Simulation summary

Calculations on a (110) film of Ru2Co2NiSi10 (about 9 Å thick (on the ordered crystal's own axes)) with DFT-LDA yield a calculated band gap of 0.00 eV. Calculations on a Cd-on-Sb substitution in trigonal Cs3Sb2Cl9 (P-3m1, #164) (doped with 25% cadmium) with WC (remark: doubtful) yield a net spin magnetic moment per cell of 0.001 μB and a maximum local spin moment of 0.000 μB. With r2SCAN meta-GGA, we obtain for the (100) surface plane of GaIn2AsSb2 (I-4m2, #119) (4.4 Å slab) a surface formation energy of 0.42 J/m². Calculations on Y3GaO (Cmcm) with MACE-MPA-0 (machine-learned potential) yield a VRH shear modulus G of 42.77 GPa, a Hill-averaged Young's modulus of 107.0 GPa, a Hill-averaged Poisson ratio of 0.251, an aggregate compressional wave velocity V_P of 4.828 km/s, an aggregate shear-wave velocity V_S of 2.783 km/s and a θ_D from elastic constants of 332.4 K. With r2SCAN meta-GGA, we obtain for the (110) surface plane of CuAgLa2 (Pmc2_1, #26) (11.0 Å slab) a work function of 3.72 eV. Calculations on the (11-20) surface plane of Hf2AsP (P6_3/mmc, #194) (5.5 Å slab) with HSE06 hybrid DFT (remark: doubtful: it includes the strain energy of another functional's geometry) yield a surface formation energy of 1.78 J/m². Calculations on a neutral S vacancy (next to 2 Mo and 1 Nb) in NbMoS2Se2 (Pmm2) (24-atom cell) with rVV10 yield an average DOS within approximately ±0.4 eV of the Fermi level of 0.542 states/eV per atom. Measurements on Fe2ThGe2 (I4/mmm) find a = 4.098, c = 10.222 Å (X-ray powder diffraction). Calculations on Fe2ThGe2 (I4/mmm, #139) with DFT (PBEsol) yield a lattice constant a of 4.074 Å and a c of 9.737 Å. Calculations on the (100) surface plane of Cd2MgS2Se (Imm2, #44) (10.4 Å slab) with DFT (PBEsol) yield a calculated band gap of 1.87 eV. Calculations on Co substituting for Fe in Sc2Fe3Ir (R-3m) (1 in 12) with EV93 yield an average DOS within approximately ±0.4 eV of the Fermi level of 0.767 states/eV per atom, a spin polarisation in the vicinity of the Fermi level of -11.78 %, a net spin magnetic moment per cell of 21.99 μB and a maximum local spin moment of 2.202 μB. As measured, PuSb (Fm-3m) has a formation enthalpy of -150 kJ/mol, or -0.77732 eV/atom (298 K). Calculations on B1 PuSb with MACE-MPA-0 (machine-learned potential) yield a formation energy per atom of -0.70 eV atom⁻¹. Calculations on a (001) thin film of Sn2Lu (thickness: approx. 8 Å) with DFT (PBEsol) yield a lattice constant a of 4.320 Å, a lattice parameter b of 15.79 Å, a mean nearest-neighbour distance of 3.008 Å and an out-of-plane distance between the outermost atoms of 6.689 Å. Calculations on a neutral Ga vacancy in V6PtGa (Pm-3) (32-atom cell) with MS-PBEl yield an average DOS within approximately ±0.4 eV of the Fermi level of 1.146 states/eV per atom. Calculations on PtTiBa (P4/nmm, #129) with DFT-LDA yield an average DOS within approximately ±0.4 eV of the Fermi level of 1.111 states/eV per atom. With r2SCAN meta-GGA, we obtain for the (010) surface plane of MoHfV2O8 (Cmm2, #35) (10.0 Å slab) (remark: doubtful: it includes the strain energy of another functional's geometry) a surface formation energy of 0.67 J/m². Calculations on a neutral Mg-on-Pd antisite in Mg4PdAg2 (R-3m) (28-atom cell, from the pure elements) with OFR2 (remark: doubtful: it includes the strain energy of another functional's geometry) yield a formation energy of 1.35 eV. Calculations on VPd11 (Cmmm) with DFT (PBEsol) yield a frequency of the lowest Γ-point optical mode (negative values denote imaginary frequencies) of 108.9 1/cm. Calculations on MnHf2Ba3O9 (P-3m1, #164) with PET-OMat-S (machine-learned potential) yield a VRH shear modulus G of 102.2 GPa, a Hill-averaged Young's modulus of 250.9 GPa, an elastic tensor component C11 of 289.3 GPa, an elastic tensor component C12 of 85.06 GPa, an elastic tensor component C13 of 85.51 GPa and an elastic tensor component C33 of 287.6 GPa. With DFT (PBEsol), we obtain for Ga3PdSr2 (P-6m2, #187) an average DOS within approximately ±0.2 eV of the Fermi level of 0.616 states/eV per atom, a VRH shear modulus G of 25.41 GPa, a Hill-averaged Young's modulus of 65.09 GPa, an elastic tensor component C11 of 108.3 GPa, an elastic tensor component C12 of 46.33 GPa and an elastic tensor component C13 of 33.92 GPa. With PBEsol+SOC, we obtain for Al substituting for Ge in BaSrPtGe (R3m) (1 in 7) an average DOS within approximately ±0.4 eV of the Fermi level of 0.784 states/eV per atom. With HSE06 hybrid DFT, we obtain for the (100) surface plane of SnIn2Au4Sb (I4/mmm, #139) (11.2 Å slab) a work function of 4.22 eV. Calculations on a (100) film of Sc3SiN (about 9 Å thick (on the ordered crystal's own axes), with Lu for the outermost Sc) with r2SCAN meta-GGA yield an average DOS within approximately ±0.2 eV of the Fermi level of 0.790 states/eV per atom. Calculations on a Ga-on-Pt substitution in PtIr2 (I4/mmm, #139) (substituted fraction x = 1/9) with DFT (PBEsol) yield an average DOS within approximately ±0.4 eV of the Fermi level of 1.085 states/eV per atom. Calculations on a Ni-on-Fe substitution in FeRb3O3 (C2/m, #12) (substituted fraction x = 1/4) with PBEsol+DMFT yield a largest long-lived d-shell local moment in the paramagnetic state of 4.636 μB and a largest instantaneous d-electron local moment of 4.670 μB. With DFT-LDA, we obtain for Zn substituting for Ga (site 2 of 2) in InGa4As2Sb3 (F222) (1 in 12) (remark: doubtful: it includes the strain energy of another functional's geometry) a substitution energy E_sub of 0.46 eV. With r2SCAN meta-GGA, we obtain for SnNiCuAg (Ama2, #40) an average DOS within approximately ±0.2 eV of the Fermi level of 0.381 states/eV per atom. Calculations on neutral interstitial La in InZn4Pt3La2 (P-4m2, #115) (30-atom supercell) with r2SCAN meta-GGA yield a largest atomic shift in the host crystal of 1.400 Å. Calculations on Si substituting for As (site 2 of 5) in In4Al3P2As5 (P1) (1 in 10) with DFT-LDA (remark: doubtful: it includes the strain energy of another functional's geometry) yield a substitution energy E_sub of 1.57 eV. With HSE06 hybrid DFT, we obtain for a Ga-on-In substitution (next to 2 In, 6 La and 4 Rh) in In3Rh2La2 (C2/m, #12) (doped with 16.7% gallium) an average DOS within approximately ±0.4 eV of the Fermi level of 0.511 states/eV per atom. Calculations on the (110) surface plane of LuRbFr2F6 (Fm-3m, #225) (10.2 Å slab) with HISS yield an ionisation energy of 9.24 eV. Calculations on Zn4Se3Te (I-42m, #121) with HSE06 hybrid DFT yield an atomic volume of 24.5 Å³/atom. With HSE06 hybrid DFT, we obtain for the (0001) surface plane of Cd2EuSb2 (P-3m1, #164) (7.4 Å slab) (remark: doubtful: it includes the strain energy of another functional's geometry) a surface formation energy of 0.36 J/m².